Computed values

HSE06 gives MgGe2Zn2O5 (space group R3m) a mean electron mass of 0.73 electron masses.

HSE03+SOC predicts that ScPdAuZn (space group F-43m) has a volume of 16.7 Å³ per atom.

PBEsol gives LaYMn2Co2As4 (space group C222) (cell parameters taken from LaYMn2Co2P4) a lowest optical phonon at the zone centre (negative if imaginary) of 84.87 cm⁻¹.

AM05 gives Sc2CuAl (space group P4/mmm) a calculated band gap of 0.00 eV.

HSE06 predicts that GeTiO4 (space group Cc) (-1% biaxial strain in the (100) plane) has a calculated smallest direct gap of 6.292 eV, an energy relative to the unstrained cell of 0.274 meV/atom and a mean in-plane stress, positive in tension of -0.145 GPa.

r²SCAN+SOC predicts that YRh2GeAs (space group I4mm) has a calculated band gap of 0.00 eV.

Stillinger-Weber (force field) predicts that ordered Hg0.125Zn0.875Te (space group P3m1) has a bulk modulus of 50 GPa.

HSE06 predicts that Cs2Al2As2S (space group C2/m) (at 4 GPa) (remark: without LO-TO splitting) has a top optical phonon of 459 cm⁻¹.

PET-OMAD-S (machine-learned potential) predicts that Hf4RhIn (space group P4/mmm) (biaxially strained by +1.2% in the (001) plane) has an energy relative to the unstrained cell of 1.635 meV/atom and a mean in-plane stress, positive in tension of 1.137 GPa.

PET-OMat-S (machine-learned potential) gives PtAg2Cu (space group Cmmm) a volume of 15.8 Å³ per atom.

rMS-RPBEl predicts that post-perovskite MgGeO3 (space group Cmcm) (-2% biaxial strain in the (010) plane) has an energy relative to the unstrained cell of 12.30 meV/atom and a mean in-plane stress, positive in tension of -9.575 GPa.

r2SCAN predicts that In4BiSb3S12 (space group Pm) has a hole mass (harmonic mean over directions) of 1.215 m_e, a highest zone-centre vibration of the computed cell of 325.0 cm⁻¹ and an energy of mixing from InSbS3 and InBiS3 in the Pnma structure of 1.580 meV/atom.

PBEsol gives ordered Ca2SnSe0.5S3.5 (space group Pm) (remark: without LO-TO splitting) a top optical phonon of 320 cm⁻¹.

In experiments on unstrained YTaO4 (P2/c), the volume is 12.22 Å³/atom (diffraction). PET-OMAD-S (machine-learned potential) gives M-yttrium tantalate (ε_[100] = +1%, uniaxial) a volume of 12.1 Å³ per atom.

WC predicts that Zr2MnB4 (space group Immm) has a net moment of 0.29 μB per atom.

HSE06 gives HgAl4As4Se (space group R3m) a lowest optical phonon at the zone centre (negative if imaginary) of 27.83 cm⁻¹.

PBEsol predicts that W2MoSi2C5 (space group P3m1) has a volume of 11.7 Å³ per atom.

HSE06 gives SrCdOSe (space group P63mc) a calculated smallest direct gap of 2.481 eV and a hole mass (harmonic mean over directions) of 0.434 m_e.

r2SCAN gives beta-iron monoboride (space group Pnma) a lowest optical phonon at the zone centre (negative if imaginary) of 204.5 cm⁻¹.

PET-OMat-S (machine-learned potential) gives Ti2Co3Al (space group R-3m) a lowest optical phonon at the zone centre (negative if imaginary) of 73.10 cm⁻¹.

SevenNet-0 (machine-learned potential) predicts that LuScAu2O6 (space group P2/m) has a lowest optical phonon at the zone centre (negative if imaginary) of 58.58 cm⁻¹.

PET-OMat-S+D3(BJ) (machine-learned potential) predicts that B6Sb5P (space group P31m) has an energy of formation of 0.27 eV per atom.

Measurements on GeBi2Te4 (R-3m) at ambient pressure find a highest zone-centre phonon of 152 cm⁻¹ (single crystal, 300 K, Raman scattering). r²SCAN+rVV10 gives GeBi2Te4 (space group R-3m) (pressure: 1.5 GPa) (remark: without LO-TO splitting) a top optical phonon of 157 cm⁻¹.

evGW@r²SCAN gives VInF3 (space group Pm-3m) (biaxially strained by -3% in the (111) plane) a calculated band gap of 3.24 eV.

HSE06 predicts that Cu2GeS2Te (space group Imm2) (pressure: 12 GPa) has a lattice constant a of 3.807 Å, a lattice constant b of 10.99 Å, a lattice constant c of 5.329 Å, a density of 5.828 g/cm³, a mean distance to the nearest neighbour of 2.239 Å and a mean distance from the Ge site to its 2 nearest neighbours of 2.166 Å.

In experiments on Mn (β, P4132) at ambient pressure, the band gap is 0 eV (metallic, no gap). SCAN gives Mn (space group R-3m) (at 15 GPa) a calculated band gap of 0.00 eV.

PBEsol predicts that Ba2AuP (space group Fm-3m) (remark: doubtful) has a mean electronic relative permittivity of 20.09, a mean lattice thermal conductivity at 300 K of 1.025 W/(m K), a mean lattice thermal conductivity at 300 K with a single isotope of each element of 1.026 W/(m K) and a long-wavelength refractive index (mean over directions) of 4.483.

HSE06 gives BeAg2TiSe4 (space group I-4) a calculated smallest direct gap of 2.323 eV.

PBEsol gives ordered Cd0.2Mg0.6Zn0.2S0.4Te0.6 (space group Cm) (biaxially strained by -0.8% in the (001) plane) an energy relative to the unstrained cell of 0.637 meV/atom and a mean in-plane stress, positive in tension of -0.460 GPa.

PBEsol predicts that ScCuAg2 (space group P4mm) has a volume of 16.6 Å³ per atom.

vdW-DF2 gives Ga3B2Bi5 (space group I-4m2) a volume of 31.2 Å³ per atom.

HSE06 predicts that ordered MgCdSnSe2.5S0.5 (space group Cm) has a volume of 23.2 Å³ per atom.